tetragonal Ir4La2GeSi3 (P-4m2) / TM / calculated energy band gap: 0.00 eV
triclinic AlGaInSb3 (P1), P1 ordering / DFT (r2SCAN) / calculated energy band gap: 0.00 eV
CO2 (P42/mnm), started as P42/mnm / HSE06+D3 (remark: doubtful: two programs disagree under rVV10) / mean atomic volume: 15.1 A^3/atom [measured: CO2 (Pa-3): volume 14.82 Å³/atom (150 K, diffraction)]
hexagonal LiEuP (P63/mmc) / hybrid DFT (HSE06) / N(E) within ~0.2 eV of E_F: 0.019 states/eV per atom / max. atomic spin moment m_s: 6.703 Bohr magnetons
monoclinic BaSi4O9 (C2) / DFT (r2SCAN) / Θ_D (elastic): 504.7 K
LuVO3 (Pnma) / DFT (r2SCAN) / mean atomic volume: 11.0 A^3/atom
MgNb2C (R3m) / RPA@PBEsol (remark: doubtful: it includes the strain energy of another functional's geometry) / ΔH_f: -0.33 eV per atom
orthorhombic AlAuAg (Cmmm) / DFT-PBEsol / N(E) within ~0.4 eV of E_F: 0.243 states/eV per atom / energy difference ΔE with respect to the Fmm2 ordered configuration: 16.77 meV/atom
orthorhombic PbSnIn2Cu8Sb4 (Cmmm), at the lattice parameters of Au8In2SnPbSb4 / HSEsol / N(E) within ~0.4 eV of E_F: 0.447 states/eV per atom
Hf2CSe MAX phase, (0001) in-plane biaxial strain of +0.8% / MGGAC / N(E) within ~0.2 eV of E_F: 0.172 states/eV per atom
cubic AlRh7 (Fm-3m) / DFT-PBEsol / bulk modulus B: 274 GPa
rhombohedral BiRuNaSbO6 (R3) / optPBE-vdW / magnetic moment per atom: 0.10 μ_B/atom